First-principles data

We ran r2SCAN on IrSbP (space group P21/c) and found that its lattice parameter along the a axis is 6.246 Å, its b-axis lattice constant is 6.191 Å, its c lattice constant is 6.264 Å, its mass density is 10.23 g/cm3, its avg. NN distance rNN is 2.421 Å and its ∠(a, c) of the conventional cell is 112.4 deg.
When YScIn2N4 (space group R3m) (-3% uniaxial strain along [0001]) is calculated with PBEsol, the lattice parameter along the a axis is 3.337 Å, the c lattice constant is 30.96 Å, the mass density is 7.002 g/cm3, the avg. NN distance rNN is 2.298 Å, the d_min(Sc–first shell) is 2.240 Å and the distance from scandium to the furthest atom in its first coordination sphere is 2.300 Å.
When Zn2Y2Cu2As3P (space group Cm) (+2% biaxial strain in the (001) plane) is calculated with r2SCAN, the lattice parameter along the a axis is 15.36 Å, the b-axis lattice constant is 4.142 Å, the c lattice constant is 6.993 Å, the mass density is 5.917 g/cm3, the avg. NN distance rNN is 2.540 Å and the d_min(Y–first shell) is 2.850 Å.
We ran r2SCAN on LiHg2BSe4 (space group I-4) (-3% biaxial strain in the (001) plane) and found that its lattice parameter along the a axis is 5.558 Å, its c lattice constant is 11.65 Å, its mass density is 6.781 g/cm3, its avg. NN distance rNN is 2.268 Å, its d_min(Li–first shell) is 2.478 Å and its distance from lithium to the furthest atom in its first coordination sphere is 2.478 Å.
When Xe (space group P63/mmc) (at 4.5 GPa) is calculated with HSE06+D3, the lattice parameter along the a axis is 3.900 Å, the c lattice constant is 6.371 Å, the mass density is 5.196 g/cm3, the avg. NN distance rNN is 3.900 Å, the d_min(Xe–first shell) is 3.900 Å and the distance from xenon to the furthest atom in its first coordination sphere is 3.901 Å. In the lab, Xe (P63/mmc) shows a = 4.34 Å (film, 26 K). In the lab, Xe (fcc, Fm-3m) at ambient pressure shows a density of 3.78 g/cm³ (4 K).
When Ca5Mg (space group P-6m2) is calculated with r2SCAN, the lattice parameter along the a axis is 3.876 Å, the c lattice constant is 18.47 Å, the mass density is 1.552 g/cm3 and the avg. NN distance rNN is 3.698 Å.
We ran r2SCAN on CsI3 (space group R-3m) and found that its lattice parameter along the a axis is 6.984 Å, its c lattice constant is 13.85 Å, its mass density is 4.375 g/cm3, its avg. NN distance rNN is 3.197 Å and its ⟨dNN⟩ for I is 2.932 Å. In experiments on CsI3 (orthorhombic, Pnma), the density is 4.47 g/cm³ (298 K).
When Ni5AuSn6 (space group R-3) (at 12 GPa) is calculated with r2SCAN, the lattice parameter along the a axis is 6.763 Å, the c lattice constant is 14.98 Å, the mass density is 10.10 g/cm3, the avg. NN distance rNN is 2.492 Å, the d_min(Ni–first shell) is 2.484 Å and the distance from nickel to the furthest atom in its first coordination sphere is 2.660 Å.